Simulation summary

MS1 run on Cd2SSe in R3m finished: computed Eg = 1.09 eV
r²SCAN+rVV10 run on MoNi in P4/nmm, tetragonal finished: electronic density of states near the Fermi level (within about 0.2 eV) = 1.143 states/eV per atom, mean carrier speed at the Fermi energy = 2.203 10⁵ m/s
MS1 run on ZrTa3O6 in R-3, rhombohedral finished: volume per atom = 14.1 Å^3/atom
HSE06 hybrid DFT run on XA-type Fe2CoSi, +0.75% isotropic strain within the (001) plane (remark: doubtful: the run may have ended in a false, metastable or unconverged electronic or spin state) finished: net magnetization = 1.63 μB per atom [observed: unstrained Fe2CoSi (F-43m): saturation moment per atom = 1.3 μB (polycrystal, 1.8 K, SQUID magnetometry)]